Simulation summary

According to HSE06, trigonal La₂SiF₂ (space group P3̄m1) has a calculated band gap of 0.49 eV.

According to HSE06, orthorhombic AlInLuTl₃Cl₁₈ (space group P2₁2₁2) has a calculated band gap of 2.49 eV.

At the GW (G0W0@r2SCAN) level, cubic ordered MgSe₀.₇₅S₀.₂₅ (space group P4̄3m) (start: r²SCAN) shows a calculated band gap of 4.77 eV.

According to r2SCAN+rVV10, tetragonal InBeMgLiTe₄ (space group I4̄) has a calculated band gap of 2.09 eV.

According to r²SCAN, orthorhombic barium magnesium silicide Ba₃Mg₄Si₄ (space group Immm) has a calculated band gap of 0.00 eV.

At the HSEsol level, orthorhombic gadolinium indium aluminum fluoride GdIn₁₂Al₃F₂₄ (space group Fmmm) shows a calculated band gap of 3.42 eV.

At the HSE06 level, orthorhombic cesium copper zirconium telluride CsCuZrTe₃ (space group Cmcm) shows a calculated band gap of 0.19 eV.

At the r²SCAN level, orthorhombic calcium hafnium nitride Ca₄HfN₄ (space group Cmcm) shows a calculated band gap of 1.95 eV.

At the r2SCAN+rVV10 level, hexagonal radium germanide RaGe₃ (space group P6₃/mmc) shows a calculated band gap of 0.00 eV.

According to r2SCANh, orthorhombic In₂SiO₅ (space group Pnnm) has a calculated band gap of 3.73 eV.

At the HSE06 level, 4H-strontium manganite shows a calculated band gap of 3.53 eV. Experimentally, SrMnO3 (4H hexagonal perovskite, P63/mmc) has a band gap of 2.5 eV (film, UV-Vis transmission).

At the PBE0 level, monoclinic AcLaNa₂O₂N₂H₂ (space group C2/m) shows a calculated band gap of 4.07 eV.

At the GW (G0W0@r2SCAN) level, SnSO4 (space group Pnma) shows a calculated band gap of 6.86 eV.

According to HSE06, orthorhombic magnesium copper phosphide MgCuP (space group Pnma) has a calculated band gap of 0.49 eV.

According to HSE06, rhombohedral HfRbAsS (space group R3m) has a calculated band gap of 0.99 eV.

According to r²SCAN, rhombohedral Mo₃NH₃ (space group R3̄m) (no spin) has a calculated band gap of 0.00 eV.

According to r2SCAN+rVV10, KLiSn2 (space group I41/acd) has a calculated band gap of 0.91 eV.

According to HSE06, triclinic Bi₆PbBa₅O₁₇F (space group P1) has a calculated band gap of 0.62 eV.

At the HSE06 level, orthorhombic AlSiO₆As (space group P2₁2₁2₁) shows a calculated band gap of 6.46 eV.

According to HSE06, hexagonal strontium iridium oxide SrIrO₃ (space group P6₃22) has a calculated band gap of 0.00 eV. Experimentally, SrIrO3 (Pnma) has a band gap of 0 eV (a metal, no gap).

According to r2SCAN+U+rVV10, Ag2CuO4 (space group I41/a) has a calculated band gap of 0.74 eV.

According to r²SCAN, orthorhombic potassium ditungstate (space group Cmc2₁) has a calculated band gap of 2.54 eV.

At the r²SCAN level, orthorhombic yttrium zirconium oxide Y₂ZrO₅ (space group Pnma) shows a calculated band gap of 3.70 eV.

According to HSE06, orthorhombic AlGaGeO₅ (space group Pnma) has a calculated band gap of 4.24 eV.

At the r2SCAN+rVV10 level, Pt8GaAs (space group P4/m) shows a calculated band gap of 0.00 eV.

At the HSE06 level, monoclinic lanthanum copper tin selenide La₃CuSnSe₃ (space group Cc) shows a calculated band gap of 0.68 eV.

According to HSE06, rhombohedral germanium dioxide (space group R3̄) has a calculated band gap of 5.67 eV. As measured, GeO2 (rutile, P42/mnm) has an optical gap of 5.35 eV (direct-allowed transition).

According to HSE06, tetragonal PuCuOS (space group P4/nmm) has a calculated band gap of 1.45 eV.

At the HSE06 level, aluminum phosphate-31 (space group R3̄) shows a calculated band gap of 7.53 eV. When AlPO4 (phase not stated) is measured, the optical gap is 8.1 eV.

At the r²SCAN level, hexagonal Mg₅Tl₃ intermetallic (space group P6₃/mcm) shows a calculated band gap of 0.00 eV.

At the HSE06 level, Na15Mg4Al7Sn4O30 (space group C2) shows a calculated band gap of 4.91 eV.

According to DD-r2SCANH with spin-orbit coupling, monoclinic InZnGeN₃ (space group P2₁) has a calculated band gap of 2.32 eV.